WMo2 (space group P-3m1), +3.6% biaxial strain in the (0001) plane by DFT-r2SCAN => volume 16.5 Å³ per atom
FeCoSi4 (space group R-3m, rhombohedral), ε_biax = +1.2% in the (0001) plane by DFT-PBE => volume 13.1 Å³ per atom
La2YLuO6 (space group Pm), -1.6% biaxial strain in the (100) plane by PET-OMat-S (machine-learned potential) => volume 14.7 Å³ per atom
Mo3W5N8 (space group C2/m) by PET-OMat-S (machine-learned potential) (remark: doubtful: the cells may differ in a second way, such as a distortion that only some of them made, so their differences needn't come from the stated change) => volume 10.1 Å³ per atom
AlB3N3P (space group Imm2, orthorhombic), under 6 GPa by GFN1-xTB (tight binding) => volume 10.0 Å³ per atom
MoPI (space group P-6m2, hexagonal), under 1.5 GPa by rev-vdW-DF2 => volume 20.2 Å³ per atom
AuLi2Cl3 (space group Cmcm, orthorhombic) by SevenNet-0 (machine-learned potential) => volume 19.7 Å³ per atom
CsRbGe2Cl6 (space group Pm, monoclinic) by DFT (LDA) => volume 28.2 Å³ per atom
RuCoCuAl3 (space group Amm2, orthorhombic), under uniaxial strain of +2.4% in the [100] direction by CHGNet 0.3.0 (machine-learned potential) => volume 12.9 Å³ per atom
MnFe3Ge8 (space group C222, orthorhombic) by PET-OMat-S (machine-learned potential) => volume 14.6 Å³ per atom
Ba2PbHfO6 (space group P4/mmm) by SevenNet-0+D3(BJ) (machine-learned potential) => volume 15.3 Å³ per atom
YSc2In2N5 (space group R3m, rhombohedral) by PET-MAD-S 1.6 (machine-learned potential) => volume 12.4 Å³ per atom
BaTm2NiSe5 (space group I4/mcm, tetragonal) by DFT-PBE => volume 24.3 Å³ per atom
NiTi2 (space group Fm-3m, cubic) by DFT-PBE => volume 16.7 Å³ per atom [expt.: NiTi2 (Fd-3m): volume 15.11 Å³/atom (diffraction)]
ZrTiCr4 (space group P-3m1, trigonal) by DFT-PBE => volume 14.3 Å³ per atom
YInP2 (space group P4/mmm, tetragonal) by rVV10 => volume 23.0 Å³ per atom
Ba2ZrTiO6 (space group Amm2, orthorhombic), ε_biax = +2% in the (100) plane by rigid-ion Morse (force field) (remark: doubtful) => volume 14.2 Å³ per atom
Sn3GeO4 (space group Cm, monoclinic), under uniaxial strain of +1% in the [001] direction by rev-vdW-DF2 => volume 17.1 Å³ per atom
PbGe4Se3Te2 (space group R3m, rhombohedral), ε_biax = +2.4% in the (0001) plane by DFT (LDA) => volume 24.7 Å³ per atom
NbMo3C2N2 (space group P3m1, trigonal), ε_biax = +2.4% in the (0001) plane by r2SCAN+D3(BJ) => volume 10.7 Å³ per atom
Cd4S3Se (space group Cm, monoclinic), under 4 GPa by PBE+D3(BJ) => volume 24.2 Å³ per atom
Sn2STe (space group Cm, monoclinic) by DFT-PBE => volume 29.5 Å³ per atom
W4Se7Te (space group Cm, monoclinic), under uniaxial strain of +0.8% in the [010] direction by PBE+D3(BJ) => volume 20.5 Å³ per atom
Ta2AlCN2 (space group Pm, monoclinic) by DFT-r2SCAN => volume 11.2 Å³ per atom
B3 aluminum arsenide by DFT-PBE => volume 23.5 Å³ per atom [expt.: volume 22.67 Å³/atom (diffraction)]
WMo7N8 (space group P-6m2, hexagonal), ε_biax = -0.8% in the (0001) plane by PET-OMat-S (machine-learned potential) => volume 10.0 Å³ per atom
HfVO4 (space group Pmmn), at 8 GPa by MACE-MPA-0 (machine-learned potential) => volume 10.0 Å³ per atom
PbTi2SnS6 (space group P4/mmm) by PET-OMAD-S (machine-learned potential) => volume 20.7 Å³ per atom
body-centered cubic molybdenum by DFT-PBEsol => volume 15.4 Å³ per atom [expt.: volume 15.58 Å³/atom (diffraction)]
MgZnO2 (space group P4/mmm, tetragonal), under uniaxial strain of -3% in the [110] direction by rigid-ion Morse (force field) => volume 9.2 Å³ per atom
CdZn3O4 (space group Cm, monoclinic) by MACE-MPA-0 (machine-learned potential) => volume 13.5 Å³ per atom
aluminium phosphate (space group P21, monoclinic) by DFT-PBEsol => volume 15.9 Å³ per atom [expt.: AlPO4 (P3221): volume 12.88 Å³/atom (298 K, diffraction)]